Calculated properties

Q: What does PET-OMAD-S (machine-learned potential) give for V6Ta4GeSi (P-3m1) (-1% biaxial strain in the (0001) plane)?
A: The V/N is 14.3 Å³/atom.

Q: What does PET-OMat-S (machine-learned potential) give for the tantalum titanium vanadium oxide Ta2TiVO8 (Cmmm)?
A: The V/N is 11.6 Å³/atom.

Task: estimate the PBEsol result for Hf3IrPdIn3 (P-6) (-1% biaxial strain in the (11-20) plane).
Answer: V/N 19.3 Å³/atom

Q: What does HSE06+D3 give for H3PS4 (Cm)?
A: The V/N is 21.4 Å³/atom.

Q: What does PBEsol give for AgAlS2 (P42/m)?
A: The V/N is 26.0 Å³/atom.
In experiments on AgAlS2 (P3m1), the volume is 18.14 Å³/atom (diffraction).

Q: What does PBEsol give for the magnesium silver aluminum telluride MgAgAlTe3 (Cm)?
A: The V/N is 31.1 Å³/atom.

Q: What does PBEsol give for Cu2PbS2Te (Imm2)?
A: The V/N is 22.9 Å³/atom.

Task: estimate the PBEsol result for B4N3P (Amm2).
Answer: V/N 7.3 Å³/atom

Task: estimate the PET-OMat-S (machine-learned potential) result for the lanthanum indium mercury telluride LaInHgTe3 (Cmcm).
Answer: V/N 35.4 Å³/atom

Q: What does MACE-MPA-0 (machine-learned potential) give for the scandium lithium oxide ScLiO2 (P63/mmc)?
A: The V/N is 12.8 Å³/atom.

Q: What does SevenNet-l3i5 (machine-learned potential) give for LiAu2F6 (P321)?
A: The V/N is 14.8 Å³/atom.

Task: estimate the r2SCAN result for the palladium aluminum antimonide Pd6AlSb (Cmmm).
Answer: V/N 15.3 Å³/atom

Q: What does r2SCAN give for K4HClBr2 (P2/m)?
A: The V/N is 32.0 Å³/atom.

Task: estimate the HSE06 result for the lithium lutetium nickel germanide LiLuNiGe (F-43m).
Answer: V/N 14.8 Å³/atom

Q: What does MS-B86bl give for CrRh5 (P4/mmm) (+1.2% uniaxial strain along [100])?
A: The V/N is 13.4 Å³/atom.

Q: What does SevenNet-l3i5 (machine-learned potential) give for copper cadmium germanium selenide (Cu2CdGeSe4) (C2)?
A: The V/N is 24.0 Å³/atom.

Task: estimate the PBEsol result for ordered GeS0.25Te0.75 (R3m) (-0.5% biaxial strain in the (0001) plane).
Answer: V/N 24.8 Å³/atom

Task: estimate the r2SCAN result for the Ca-In-Bi compound CaIn2Bi2 (P63/mmc).
Answer: V/N 34.4 Å³/atom

Task: estimate the PBEsol result for the strontium calcium indium arsenide SrCa2In2As4 (P-1) (P-1 order).
Answer: V/N 27.6 Å³/atom

Q: What does r2SCAN+D3(BJ) give for GeF4 (C2/c) (remark: doubtful)?
A: The V/N is 13.9 Å³/atom.
In the lab, GeF4 (I-43m) shows a volume of 16.50 Å³/atom (diffraction).

Q: What does vdW-DF3-opt1 give for the Co-Ru-Al compound Co5RuAl6 (Cmmm)?
A: The V/N is 11.6 Å³/atom.

Task: estimate the r2SCAN result for the Ca-Ir-In compound CaIr2In2 (I4/mmm) (+3% uniaxial strain along [001]).
Answer: V/N 21.8 Å³/atom

Q: What does HSE06 give for CaNaSbCl6 (P312)?
A: The V/N is 28.8 Å³/atom.

Q: What does r2SCAN give for AgSiBi2Te4 (P2/m) (at 2 GPa)?
A: The V/N is 28.1 Å³/atom.

Q: What does HSE06 give for the barium tantalum oxide BaTaO3 (Pm-3m)?
A: The V/N is 13.6 Å³/atom.

Task: estimate the PBEsol result for sodium tin trichloride (NaSnCl3) (Pm).
Answer: V/N 32.2 Å³/atom

Q: What does rigid-ion Morse (force field) give for theta-aluminum oxide (C2/m)?
A: The V/N is 8.9 Å³/atom.
Experiment gives it a volume of 9.37 Å³/atom (diffraction).

Task: estimate the PBEsol result for the Ta-W-Mo compound Ta5WMo6 (Immm).
Answer: V/N 16.2 Å³/atom

Q: What does PET-OMAD-S (machine-learned potential) give for In2Ga4AlSb7 (R3m)?
A: The V/N is 30.3 Å³/atom.

Task: estimate the r2SCAN result for TiVFeCo (F-43m).
Answer: V/N 12.6 Å³/atom

Task: estimate the r2SCAN+rVV10 result for C26H8Br2F14N2O4 (P-1).
Answer: V/N 11.0 Å³/atom
Measurements on C26H8Br2F14N2O4 (P-1) find a volume of 11.57 Å³/atom (100 K, diffraction).

Task: estimate the PBEsol result for the scandium indium gallium nitride Sc2InGa2N5 (C2/m).
Answer: V/N 10.8 Å³/atom